First-principles data

## TaRhAu in I4mm, tetragonal
MVS results
calculated band gap: 0.00 eV

## MgSnSeTe in P3m1, trigonal
rVV10 results
volume: 32.8 Å³ per atom

## Sr2FeTaO6 in P4/mmm, +3% biaxial strain in the (001) plane
rev-vdW-DF2+U results
magnetic moment: 0.50 μB per atom

## CrCo2PtN in P4/mmm, tetragonal
LDA results
remark: doubtful
volume: 10.3 Å³ per atom

## Li2AgF3 in P-3m1, trigonal
GGA-PBEsol results
median energy of the optical transitions: 7.899 eV

## Pt2Fe5Pd3 in P2/m, monoclinic
GGA-PBEsol results
volume: 13.3 Å³ per atom

## C4Cl4S3 in P-1, -1.5% biaxial strain in the (001) plane
r²SCAN+D3(BJ) results
volume: 20.2 Å³ per atom
experimental value: unstrained C4Cl4S3 (P-1): volume 21.18 Å³/atom (180 K, diffraction)

## HfTaGe in P4/nmm
HSE results
density of states within about 0.2 eV of the Fermi level: 0.288 states/eV per atom